Calculated properties

Ca2GeO4 (Ama2), on the lattice of Sr2GeO4 by SCAN → calculated smallest valence-to-conduction band gap at the same k-point 3.482 eV
NiIr₂Si₂ (P3̄m1), using the RuIr₂Si₂ cell parameters by PET-OMat-S (machine-learned potential) → incompressibility 173 GPa
Sb₂AsS₂ (C2/m) by rev-vdW-DF2 → cell volume per atom 24 A^3/atom; vs experiment: volume = 24.04 Å³/atom (diffraction)
K₂BaPtO₄ (I4̄m2), +2% isotropic strain within the (001) plane by DFT-r2SCAN → lattice strain perpendicular to the (001) planes -1.333 %
iridium diboride (Pmmn) by LDA (VWN) → DOS within ~0.2 eV of EF 0.272 states/eV per atom
FeAlPb (I4mm) by MS1 → E_form 0.3 eV/atom
AlSiSb (P3m1), -3% biaxial strain in the (11-20) plane by DFT-PBEsol → strain energy per atom 18.67 meV atom⁻¹, average in-plane stress (tensile positive) -3.823 GPa
U3ReO12 (Im-3m) by PBEsol+U → net magnetic moment μ 0.1 Bohr magnetons per atom